{"formula": "Co2TaHf", "sg": "Fm-3m", "case": "no spin", "xc": "r²SCAN", "density [g/cm³]": 13.57, "cohesive energy [eV/atom]": 5.99, "states at Fermi level [per eV per atom]": 1.33}
{"formula": "Mn2SrSi2", "sg": "I4/mmm", "xc": "r²SCAN", "density [g/cm³]": 4.43, "energy above competing phases [meV/atom]": -30, "cohesive energy [eV/atom]": 3.98, "states at Fermi level [per eV per atom]": 0.23}
{"formula": "Mn2Cl3", "sg": "F-43m", "xc": "r²SCAN", "net moment [μB/atom]": 0.00}
{"formula": "MnSeS", "sg": "F-43m", "xc": "r²SCAN+rVV10", "density [g/cm³]": 4.71, "energy above competing phases [meV/atom]": 1, "cohesive energy [eV/atom]": 3.82}
{"formula": "K2Ti6O13", "sg": "Cm", "xc": "r²SCAN+rVV10", "density [g/cm³]": 3.36, "cohesive energy [eV/atom]": 6.46, "experiment": "K2Ti6O13 (C2/m): density 3.3 g/cm³ (single crystal, whiskers)"}
{"formula": "vanadium(V) oxide (V2O5)", "sg": "Fdd2", "xc": "r²SCAN", "calculated band gap [eV]": 3.05, "experiment": "V2O5 (orthorhombic layered (Pmmn)): optical gap 2.3 eV (single crystal, 300 K, transmission EELS)"}
{"formula": "LiVO5", "sg": "Imm2", "xc": "GGA-PBE", "energy of formation [eV/atom]": -1.31}
{"formula": "InLiCs2Cl6", "sg": "P-3m1", "xc": "HSE", "calculated least direct gap [eV]": 5.06}
{"formula": "K3Cu8S8", "sg": "C2/m", "xc": "r²SCAN+rVV10", "volume [Å³/atom]": 19.5}
{"formula": "Na3H6B", "sg": "Cmc2_1", "xc": "r²SCAN", "calculated band gap [eV]": 4.82}
{"formula": "NiCuF4", "sg": "P2_1/c", "xc": "r²SCAN", "density [g/cm³]": 5.35, "energy above competing phases [meV/atom]": 51, "cohesive energy [eV/atom]": 4.00}
{"formula": "Mn2Na3Sb2As2", "sg": "P4mm", "xc": "GGA-PBE", "energy of formation [eV/atom]": -0.25}
{"formula": "Sn3Ru2", "sg": "P-4c2", "xc": "r²SCAN", "volume [Å³/atom]": 19.1, "experiment": "volume 18.88 Å³/atom (diffraction)"}
{"formula": "silver orthosilicate (Ag4SiO4)", "sg": "P4_2/nmc", "case": "no spin", "xc": "r²SCAN", "energy of formation [eV/atom]": -1.02}
{"formula": "U2Ca2N5", "sg": "Cmcm", "xc": "r²SCAN", "volume [Å³/atom]": 15.8}
{"formula": "Al3TlTe5", "sg": "Cm", "xc": "HSEsol", "volume [Å³/atom]": 34.0}
{"formula": "chlorine trifluoride oxide (ClOF3)", "sg": "Cm", "xc": "diffusion Monte Carlo on cohesion (with LDA's fixed nodes, against r²SCAN+rVV10)", "correction by diffusion Monte Carlo to the cohesive energy [eV per atom]": -0.40}
{"formula": "MoTi2Li2OF14", "sg": "I4_1/a", "xc": "r²SCAN+rVV10", "bulk modulus [GPa]": 31}
{"formula": "Cs3MnBr5", "sg": "P63/mcm", "xc": "r²SCAN+rVV10", "largest atomic moment [μB]": 4.55, "magnetisation [T]": 0.00, "lead of parallel spins over the best other order [meV per magnetic atom]": -5}
{"formula": "Pt2ZrF8", "sg": "I422", "xc": "r²SCAN", "energy of formation [eV/atom]": -2.33}
{"formula": "CoMnP", "sg": "P4/nmm", "xc": "r²SCAN+rVV10", "energy of formation [eV/atom]": -0.62}
{"formula": "CoAg3Cl8", "sg": "R-3", "xc": "PET-OMat, Reuss's bound at 300 K (on a structure that the potential relaxed and DFT didn't)", "Reuss bulk modulus at 300 K by a learned potential [GPa]": 9}
{"formula": "Ni6O7", "sg": "C2/m", "xc": "r²SCAN+U", "largest atomic moment [μB]": 1.65, "magnetisation [T]": 0.00, "size of the spin polarisation at Fermi level [%]": 0.0, "lead of parallel spins over the best other order [meV per magnetic atom]": -51.1}
{"formula": "NbLi2KO4", "sg": "I-42m", "xc": "r²SCAN", "volume [Å³/atom]": 13.3}
{"formula": "HfFe2N3", "sg": "P-3m1", "xc": "r²SCAN", "largest atomic moment [μB]": 3.08, "magnetisation [T]": 0.00, "size of the spin polarisation at Fermi level [%]": 0.0, "lead of parallel spins over the best other order [meV per magnetic atom]": -211.5}
{"formula": "W7NbO24", "sg": "P1", "xc": "r²SCAN", "density [g/cm³]": 6.56, "energy above competing phases [meV/atom]": 42, "cohesive energy [eV/atom]": 6.37, "states at Fermi level [per eV per atom]": 0.23}
{"formula": "Pb2BaBrF5", "sg": "P4/nmm", "xc": "r²SCAN", "shear modulus [GPa]": 16, "Young's modulus [GPa]": 43}
{"formula": "SnLiF3", "sg": "R3m", "xc": "r²SCAN", "density [g/cm³]": 4.53, "energy above competing phases [meV/atom]": 14, "cohesive energy [eV/atom]": 4.19}
{"formula": "Cs2HgNiCl6", "sg": "I4/mmm", "xc": "r²SCAN", "net moment [μB/atom]": 0.00}
{"formula": "barium selenide (BaSe)", "sg": "P6_3/mmc", "xc": "r²SCAN+rVV10", "energy of formation [eV/atom]": -2.21, "experiment": "BaSe (Fm-3m): formation enthalpy -89 kcal/mol (298.15 K)"}
{"formula": "MgCN2", "sg": "R-3m", "case": "compare: mixture", "xc": "PBEsol against the same mixture", "energy in PBEsol above the mixture of its competing phases [meV per atom]": -273}
{"formula": "CoRbOBr2", "sg": "Pbcm", "xc": "r²SCAN+rVV10", "largest atomic moment [μB]": 2.44, "magnetisation [T]": 0.00, "lead of parallel spins over the best other order [meV per magnetic atom]": -383}